DFT results

R-MnO2 was studied in LDA (remark: not the ground state), where its maximum site-projected spin moment equals 2.962 μB. As measured, MnO2 (rutile, P42/mnm) has an ordered moment of 2.34 μB (for Mn, neutron scattering).

Within MACE-MPA-0 (machine-learned potential), NaLiFe2O4 in P2/m, monoclinic is found to have a frequency of the lowest Γ-point optical mode (negative values denote imaginary frequencies) of 121.5 1/cm.

Within SevenNet-l3i5 (machine-learned potential), ordered InP0.5Sb0.5 in P3m1, trigonal (+1% uniaxial strain along [0001]) is found to have a volume per atom of 31.8 Å^3/atom.

high-temperature Ru2Ge3 (-0.75% biaxial strain in the (001) plane) was studied in SevenNet-0 (machine-learned potential), where its energy relative to the unstrained structure equals 0.876 meV atom⁻¹ and its direction-averaged in-plane stress σip (positive for tension) equals -1.124 GPa.

MnNi3Cr8O16 in Pmm2, orthorhombic was studied in PBE+U, where its a equals 6.040 Å, its unit-cell edge length b equals 6.072 Å and its c lattice constant equals 8.348 Å.

Within PBE+U, cryolite-type Na3NiF6 is found to have an a of 5.525 Å, a unit-cell edge length b of 5.761 Å, a c lattice constant of 9.672 Å and a ∠(a, c) of the conventional cell of 124.5 °. As measured, Na3NiF6 (P21/c) has a = 5.44, b = 5.67 Å (diffraction, on the paper's own axes).

α-Si3N4 (+1.5% biaxial strain in the (0001) plane) was studied in PBE, where its volume per atom equals 10.9 Å^3/atom. Experimentally, unstrained Si3N4 (P31c) has a volume of 10.49 Å³/atom (diffraction).

Within PBE, Cu2OSe in P-4m2, tetragonal is found to have an elastic modulus C13 of 85.38 GPa, an elastic modulus C33 of 204.3 GPa and an elastic modulus C44 of 2.31 GPa.